First-principles data

When rhombohedral ordered CdGe0.5Si0.5O3 (#146) (+2.4% uniaxial strain along [0001], other dimensions held) is calculated with HSE06 hybrid DFT, the calculated smallest direct gap is 3.643 eV.
We ran HSE06@PBE on pyrite-type HInO2 (started as Pa-3) and found that its calculated smallest direct gap is 3.491 eV. When HInO2 (Pmn21) is measured, the optical gap is 3.7 eV (at an unstated temperature, by diffuse reflectance, on a powder).
We ran optB88-vdW on orthorhombic ordered Sn0.5Ge0.5Te (#31) (+1.6% biaxial strain in the (010) plane) and found that its calculated smallest direct gap is 0.554 eV.
We ran HSEsol on CuAu-ordered In0.5Ga0.5P (#115) and found that its calculated smallest direct gap is 1.772 eV. Experiment gives In0.5Ga0.5P (alloy, F-43m) a band gap of 1.9 eV (295 K).
We ran MS2 on rutile germanium dioxide (#136) and found that its calculated smallest direct gap is 1.475 eV. In the lab, GeO2 (P42/mnm) shows a band gap of 4.68 eV (rutile).
We ran GW (G₀W₀@PBE) on tetragonal ordered Hf0.5Zr0.5O2 (#115) (+2.4% uniaxial strain along [001]) and found that its calculated smallest direct gap is 6.060 eV.
When perovskite potassium magnesium fluoride is calculated with HSE06 hybrid DFT, the calculated smallest direct gap is 9.885 eV.
We ran GW (G₀W₀@PBEsol) on monoclinic BAlN2 (#5) and found that its calculated smallest direct gap is 4.028 eV.
We ran PW91 on a 2D sheet of ordered Sn0.5Ge0.5Se (remark: doubtful: the k-points may have missed a band edge, or a crossing of bands) and found that its calculated smallest direct gap is 1.216 eV.
We ran DFT-LDA on orthorhombic ordered Sn0.5Si0.5O2 (#65) (+0.75% biaxial strain in the (010) plane) and found that its calculated smallest direct gap is 1.896 eV.
When cubic ordered InP0.5As0.5 (#216) (-0.8% biaxial strain in the (001) plane) is calculated with GLLB-SC, the calculated smallest direct gap is 0.693 eV.
When trigonal PbZn5S6 (#156) (on the lattice of CdZn5S6) is calculated with PBE0, the calculated smallest direct gap is 2.914 eV.
We ran GW (G₀W₀@PBEsol) on t-hafnium oxide (-1.5% biaxial strain in the (001) plane) and found that its calculated smallest direct gap is 6.353 eV. When unstrained HfO2 (phase not stated) is measured, the smallest direct gap is 5.9 eV.
When SrBiO2I (Cmcm) is calculated with PBE0@PBE, the calculated smallest direct gap is 4.995 eV.
We ran GFN1-xTB (tight binding) on orthorhombic SnSi5Ge6 (#25) (-1.5% uniaxial strain along [010]) and found that its calculated smallest direct gap is 0.315 eV.
When tetragonal ordered CsCl0.5Br0.5 (#123) (on the lattice of Tl2ClBr) is calculated with HSE06@PBE, the calculated smallest direct gap is 5.830 eV.
We ran HSE06@PBE on quartz-type boron phosphate (+3% biaxial strain in the (0001) plane) and found that its calculated smallest direct gap is 9.151 eV.
When tetragonal Mg2SO (#123) (-1% biaxial strain in the (001) plane) is calculated with HSE06@PBE, the calculated smallest direct gap is 4.683 eV.
When aluminum antimonide is calculated with rSCAN, the calculated smallest direct gap is 2.025 eV. In experiments on AlSb (F-43m), the smallest direct gap is 2.2 eV (Gamma-point gap).
We ran DFT (PBEsol) on Mg3S2Se (P3m1) and found that its calculated smallest direct gap is 2.614 eV.
We ran B3LYP on rhombohedral ZrSi6C7 (#160) and found that its calculated smallest direct gap is 2.068 eV.
When tetragonal lanthanum copper oxytelluride (#129) is calculated with HSE06 hybrid DFT, the calculated smallest direct gap is 2.350 eV. When it is measured, the band gap is 2.3 eV (ZrCuSiAs type).
When tetragonal calcium titanate (#99) is calculated with GW (G₀W₀@PBE), the calculated smallest direct gap is 4.704 eV. Experiment gives CaTiO3 (orthorhombic perovskite, Pnma) a smallest direct gap of 3.5 eV (Gamma-Gamma, approximate).
We ran PBE0 on Al3PAs2 (P3m1) (+1% biaxial strain in the (0001) plane, other dimensions held) and found that its calculated smallest direct gap is 3.530 eV.
When trigonal In2AlP2As (#156) is calculated with rSCAN, the calculated smallest direct gap is 1.074 eV.
We ran PBE+D3(BJ) on trigonal ordered In0.5Ga0.5S0.25Se0.75 (#156) (+0.5% uniaxial strain along [1-100]) and found that its calculated smallest direct gap is 0.380 eV.
When orthorhombic ZrSnO4 (#65) is calculated with HSE06 hybrid DFT, the calculated smallest direct gap is 3.849 eV.
When GeSi2N4 (Pm) (-0.8% biaxial strain in the (100) plane) is calculated with HSE06@PBE, the calculated smallest direct gap is 5.022 eV.
When rhombohedral ordered Sn0.1Si0.4Ge0.5 (#160) (-1.6% uniaxial strain along [0001]) is calculated with GFN1-xTB (tight binding) (remark: doubtful: the gap is so narrow that the bands may be crossed or inverted), the calculated smallest direct gap is 0.547 eV.
When Ca3PCl3 (Pm-3m) (+2.4% shear strain between [110] and [001]) is calculated with DFT (PBE), the calculated smallest direct gap is 2.025 eV.
We ran GW (G₀W₀@PBE) on cubic carbon (#206) and found that its calculated smallest direct gap is 3.694 eV. Experimentally, C (diamond, Fd-3m) has a smallest direct gap of 7.2 eV (298 K).
We ran GW (G₀W₀@LDA) on orthorhombic strontium titanate (#38) and found that its calculated smallest direct gap is 4.185 eV. When SrTiO3 (perovskite, Pm-3m) is measured, the smallest direct gap is 3.75 eV (ellipsometry).